compound  space group  case  theory  calculated bandgap [eV]  experimental value
InScO3  R3c  -  DFT-HSE06  4.18  -
bismuth selenochloride  Pnma, #62  (001) surface plane, film thickness 7.5 Å  HSE06@PBE  2.55  -
InGaPAs  P3m1  (11-20) surface, 4.1 Å film  DFT-PBEsol  1.82  -
cuprite-structure silver oxide  -  (111) surface plane, film thickness 10.7 Å  HSE06@PBE  1.43  bulk Ag2O (Pn-3m): band gap 1.4 eV (direct, approximate)
Fe2Ni  I4/mmm, #139  (110) surface plane, film thickness 5.2 Å  DFT-PBEsol  0.00  -
SnO2  Pbca  (010) surface, 9.7 Å film  HSE03  3.00  bulk SnO2 (P42/mnm): band gap 3.6 eV (300 K, optical)
AlSb  F-43m  -  DFT-PBEsol  1.14  band gap 1.6 eV (300 K)
tungsten trioxide  R-3c, #167  -  GW (G0W0 from PBE)  1.04  WO3 (phase not stated): band gap 2.7 eV (indirect, approximate)